DFT results

PBE predicts that Hf3Ti2N5 (C2/m) has a density of states N(E) averaged over approximately E_F ± 0.2 eV of 0.396 states/eV per atom.
PBE predicts that tetragonal CPb3 (P-4m2) has a density of states N(E) averaged over approximately E_F ± 0.2 eV of 0.552 states/eV per atom.
optB86b-vdW gives orthorhombic AgCu3Ni2Sn2 (Amm2) ((010) in-plane biaxial strain of -3%) a density of states N(E) averaged over approximately E_F ± 0.2 eV of 0.444 states/eV per atom.
revTPSS predicts that tetragonal IrRhAl2 (P4/mmm) ((001) in-plane biaxial strain of +1%) has a density of states N(E) averaged over approximately E_F ± 0.2 eV of 0.277 states/eV per atom, an average v_F of 4.387 10⁵ m/s, an E_strain of 3.212 meV atom⁻¹ and a half-trace of the in-plane stress tensor (compression negative) of 3.850 GPa.
PBE gives monoclinic IrCoNi2Si4 (Pm) ((001) in-plane biaxial strain of +2.4%) a density of states N(E) averaged over approximately E_F ± 0.2 eV of 0.353 states/eV per atom.
r²SCAN predicts that rhombohedral Ir4Cd (R-3m) ((0001) in-plane biaxial strain of +1.5%) has a density of states N(E) averaged over approximately E_F ± 0.2 eV of 0.905 states/eV per atom, an E_strain of 12.27 meV atom⁻¹ and a half-trace of the in-plane stress tensor (compression negative) of 8.367 GPa.
vdW-DF gives hexagonal V2InC (P63/mmc) (+3% (0001) biaxial strain, out-of-plane dimension fixed) a density of states N(E) averaged over approximately E_F ± 0.2 eV of 0.866 states/eV per atom.
rSCAN predicts that trigonal Ga2NP (P3m1) has a density of states N(E) averaged over approximately E_F ± 0.2 eV of 0.064 states/eV per atom.
PBE gives tetragonal SrPbGe2O6 (P4/mmm) (+2.25% [001] uniaxial strain, lateral dimensions fixed) a density of states N(E) averaged over approximately E_F ± 0.2 eV of 0.017 states/eV per atom.
r²SCAN predicts that tetragonal LaFeSi (P4/nmm) (-0.5% [110] uniaxial strain) has a density of states N(E) averaged over approximately E_F ± 0.2 eV of 0.905 states/eV per atom, an E_strain of 0.307 meV atom⁻¹ and a uniaxial stress σ (positive in tension) of -0.945 GPa.
PBE gives tetragonal MgReSbBi (I4/mmm) (lattice parameters set to LiReSbBi values) (remark: doubtful) a density of states N(E) averaged over approximately E_F ± 0.2 eV of 0.784 states/eV per atom.
PBEsol predicts that B2 ScRu (pressure: 8 GPa) has a density of states N(E) averaged over approximately E_F ± 0.2 eV of 0.832 states/eV per atom, an average v_F of 5.608 10⁵ m/s and a melting point of 2272 K. When ScRu (Pm-3m) at ambient pressure is measured, the melting point is 2033 K (thermal analysis and Pirani-Alterthum method).
PBE gives hexagonal Au3InGa2C3 (P-62m) (lattice parameters set to Tl3InGa2C3 values) (remark: doubtful) a density of states N(E) averaged over approximately E_F ± 0.2 eV of 0.369 states/eV per atom.
r²SCAN+rVV10 gives trigonal EuAl2Si2 (P-3m1) (lattice parameters set to CaAl2Si2 values) (remark: doubtful) a density of states N(E) averaged over approximately E_F ± 0.2 eV of 0.509 states/eV per atom and a DOS spin polarization near E_F of 76.42 %.
r²SCAN gives tetragonal MoAs (molybdenum monoarsenide) (I41md) a density of states N(E) averaged over approximately E_F ± 0.2 eV of 0.663 states/eV per atom and an average v_F of 3.558 10⁵ m/s.
PBE gives Tl (Fm-3m) a density of states N(E) averaged over approximately E_F ± 0.2 eV of 0.532 states/eV per atom and an average v_F of 11.75 10⁵ m/s.
PBEsol predicts that rock-salt yttrium monosulfide (Fm-3m) (pressure: 0.5 GPa) has a density of states N(E) averaged over approximately E_F ± 0.2 eV of 0.434 states/eV per atom, an average v_F of 9.068 10⁵ m/s, a polarization-averaged intraband plasma energy of 6.991 eV and a ⟨ρλ⟩ (orientational average) of 9.702 10⁻¹⁶ Ω m².
optB88-vdW gives orthorhombic NbMo3 (Cmmm) a density of states N(E) averaged over approximately E_F ± 0.2 eV of 0.532 states/eV per atom and an average v_F of 7.039 10⁵ m/s.
PBE gives Cu6Zn (R-3m) (+1.5% biaxial strain in the (0001) plane) a density of states N(E) averaged over approximately E_F ± 0.2 eV of 0.286 states/eV per atom.
rev-vdW-DF2 predicts that orthorhombic Ti2CuAl (Cmmm) (+1.2% [100] uniaxial strain) has a density of states N(E) averaged over approximately E_F ± 0.2 eV of 1.089 states/eV per atom and an average v_F of 2.887 10⁵ m/s.
PBE+D3 gives monoclinic BaSrCd4Si4 (Cm) ((001) in-plane biaxial strain of +1%) (remark: doubtful) a density of states N(E) averaged over approximately E_F ± 0.2 eV of 0.300 states/eV per atom.
r²SCAN predicts that tetragonal RuPt (P4/mmm) (+1.6% (001) biaxial strain, out-of-plane dimension fixed) has a density of states N(E) averaged over approximately E_F ± 0.2 eV of 1.408 states/eV per atom, an average v_F of 4.635 10⁵ m/s, an E_strain of 14.90 meV atom⁻¹ and a half-trace of the in-plane stress tensor (compression negative) of 9.935 GPa.
r²SCAN predicts that an atomically thin sheet of TaS2 (tantalum disulfide) (biaxial strain ε_∥ = +1.5%) has a density of states N(E) averaged over approximately E_F ± 0.2 eV of 0.560 states/eV per atom, an E_strain of 5.150 meV atom⁻¹ and a mean normal membrane stress (tension positive) of 1.732 N/m.
PBE gives monoclinic HfTi2NbN4 (P2/m) (shear strain of +1.5% between the [100] and [010] directions) a density of states N(E) averaged over approximately E_F ± 0.2 eV of 0.436 states/eV per atom, an E_strain of 1.194 meV atom⁻¹ and a τ of 2.467 GPa.
LDA gives tetragonal Ca2BiTaO6 (P4/mmm) (lattice parameters set to Sr2BiTaO6 values) (remark: doubtful) a density of states N(E) averaged over approximately E_F ± 0.2 eV of 0.116 states/eV per atom.
RPBE gives monoclinic Pt3NiGeSi3 (Pm) a density of states N(E) averaged over approximately E_F ± 0.2 eV of 0.295 states/eV per atom.
PBE gives trigonal Cu2AsBr (P3m1) (+1.5% [11-20] uniaxial strain) a density of states N(E) averaged over approximately E_F ± 0.2 eV of 0.390 states/eV per atom, an average v_F of 4.736 10⁵ m/s, an E_strain of 0.252 meV atom⁻¹ and a uniaxial stress σ (positive in tension) of 0.264 GPa.
PBE gives orthorhombic WTiO4 (Cmmm) ((100) in-plane biaxial strain of -1.5%) a density of states N(E) averaged over approximately E_F ± 0.2 eV of 0.578 states/eV per atom, an E_strain of 8.785 meV atom⁻¹ and a half-trace of the in-plane stress tensor (compression negative) of -8.851 GPa.
PBEsol gives trigonal Hf2TiC3 (P-3m1) a density of states N(E) averaged over approximately E_F ± 0.2 eV of 0.147 states/eV per atom.
PBEsol gives trigonal Rb5Au3 (P3m1) a density of states N(E) averaged over approximately E_F ± 0.2 eV of 0.552 states/eV per atom.
PBEsol predicts that TaMoN2 (P-6m2) (at 6 GPa) has a density of states N(E) averaged over approximately E_F ± 0.2 eV of 0.433 states/eV per atom and an average v_F of 5.027 10⁵ m/s.
LDA gives CdSiSb2 (P3m1) a density of states N(E) averaged over approximately E_F ± 0.2 eV of 0.434 states/eV per atom and an average v_F of 4.302 10⁵ m/s.